Cs4CdBi2 (R-3m) | r2SCAN+rVV10 | calculated band-gap energy: 0.70 eV
RbSb2O5F (Cm) | r2SCAN+rVV10 | density: 4.67 g/cc | formation energy ΔE_cp relative to the most competing phases: 53 meV atom⁻¹ | energy of cohesion: 4.23 eV atom⁻¹
TlBiPo2 (P63/mmc) | r2SCAN+rVV10 | density: 9.35 g/cc | formation energy ΔE_cp relative to the most competing phases: 12 meV atom⁻¹ | energy of cohesion: 2.66 eV atom⁻¹
FeNi (P4/nmm) | r2SCAN | maximum atomic magnetic moment μ_max: 2.99 μB | saturation magnetization: 1.84 T | absolute value of the spin polarization at E_F: 64 % | energy by which FM order is favored over the best competing order: 6 meV per magnetic atom; vs measured: FeNi (alloy, Fm-3m): ordered moment = 2.6 μB (for Fe, neutron diffuse scattering); FeNi (Fm-3m): saturation magnetisation = 1.6 T (nominal composition, typical value)
LiUCu2P2 (P-3m1) | PBE | maximum atomic magnetic moment μ_max: 2.20 μB | saturation magnetization: 0.35 T | absolute value of the spin polarization at E_F: 59 % | energy by which FM order is favored over the best competing order: 4 meV per magnetic atom
YNi5 (F-43m) | PBE | formation energy per atom: -0.21 eV atom⁻¹; vs measured: YNi5 (CaCu5 type): formation enthalpy = -204.6 kJ/mol, or -0.3534 eV/atom
Ba3InO3N (R3m) | r2SCAN+rVV10 | density: 6.39 g/cc | formation energy ΔE_cp relative to the most competing phases: 266 meV atom⁻¹ | energy of cohesion: 4.73 eV atom⁻¹
KPbCl5 (R32) | r2SCAN+rVV10 | formation energy per atom: -1.30 eV atom⁻¹
W2CoB2 (Immm) | r2SCAN+rVV10 | formation energy per atom: -0.44 eV atom⁻¹
CrO(OH) (Pmn21) | r2SCAN | V/N: 7.8 Å³/atom; vs measured: volume = 7.70 Å³/atom (diffraction)
PN2 (Pa-3) | r2SCAN | elastic shear modulus: 108 GPa | modulus of elasticity in tension: 273 GPa
BaFeH8 (P4/nmm) | HSE06 | calculated band-gap energy: 3.86 eV
Cs2LiVCl6 (P-3m1) | r2SCAN+U+rVV10 | calculated direct band gap: 1.68 eV
Ca3Sb (P63/mmc) | PBE | magnetic moment: 0.00 μB per atom
Ba7Al13 (P-3m1) | r2SCAN | magnetic moment: 0.00 μB per atom
Cr2V3Se6 (R3) | r2SCAN | density: 5.72 g/cc | formation energy ΔE_cp relative to the most competing phases: 25 meV atom⁻¹ | energy of cohesion: 4.23 eV atom⁻¹
BiUTaO6 (Pc) | r2SCAN | V/N: 13.5 Å³/atom
cubic Lu2Ge2O7 | r2SCAN | V/N: 10.7 Å³/atom; vs measured: Lu2Ge2O7 (P41212): volume = 12.57 Å³/atom (diffraction)
Ba3Yb2O5Br (P4/mmm) | r2SCAN+rVV10 (remark: the magnetic order is undecided) | magnetic moment: 0.09 μB per atom
Sc4Ag2ZnSn2 (P-3m1), non-spin-polarized | r2SCAN | density: 5.95 g/cc | energy of cohesion: 3.68 eV atom⁻¹ | density of states at the Fermi energy: 0.95 per eV per atom
Tl2CrTiCl6 (C2) | r2SCAN | V/N: 25.9 Å³/atom
Cs2K2BeP2 (R-3m) | LAK | V/N: 36.8 Å³/atom
Cs2CuF4 (Cmce) | r2SCAN+rVV10 | magnetic moment: 0.14 μB per atom
Ti2VIr (Fm-3m) | PBE | V/N: 15.0 Å³/atom
Ag(IO3)2 (P21/c) | HSE06+D3 | V/N: 17.6 Å³/atom
RbScO2 (P63/mmc) | PBE | magnetic moment: 0.00 μB per atom
BaLaCr2O6 (P4/mmm) | r2SCAN+U | V/N: 11.8 Å³/atom
Zr3Rh4Ge4 (Immm), wavelength: 633, thickness: 10 | r2SCAN, from the optical spectrum | Drude plasma frequency: 3.06 eV
VMo2C2 (Cmc21) | r2SCAN | V/N: 11.1 Å³/atom
Rb2FeTiO4 (Fddd) | r2SCAN+U | V/N: 20.0 Å³/atom
BaPt2O4 (P-1) | r2SCAN | maximum atomic magnetic moment μ_max: 0.22 μB | saturation magnetization: 0.00 T | absolute value of the spin polarization at E_F: 0.0 % | energy by which FM order is favored over the best competing order: -6 meV per magnetic atom
ullmannite-type BiIrSe | DD-r2SCANH with spin-orbit coupling | difference between the lowest direct and fundamental band gaps (E_dir − E_g) in DD-r2SCANH: 0.44 eV